DFT results

Calculations on BeYSiBO6 (P-1) with DFT (r2SCAN) yield a magnetic moment of 0.00 μB per atom. With r2SCAN+U, we obtain for WBiO4 (P2/c) a calculated band gap E_g of 1.47 eV. Calculations on CuVF3 (R-3c) with r2SCAN+U yield a magnetic moment of 0.00 μB per atom. Calculations on Sc2MgSe4 spinel with hybrid DFT (HSE06) yield a calculated minimum direct energy gap of 2.02 eV and a calculated band gap in the presence of spin-orbit coupling of 1.86 eV. Measurements on Sc2MgSe4 (Fd-3m) find an optical gap of 2.3 eV (a weak edge, below a stronger one near 2.8 eV, at 295 K, from a Tauc plot of absorption, on a powder).